crystal & symmetry & system & method & calculated VBM–CBM gap [eV] & measured \\
\hline
AlAs & - & - & HSE06@PBE & 2.1 & band gap 2.16 eV \\
YScInN$_{3}$(010) surface & No. 44 & 9.5 Å film & HSEsol & 2.4 & - \\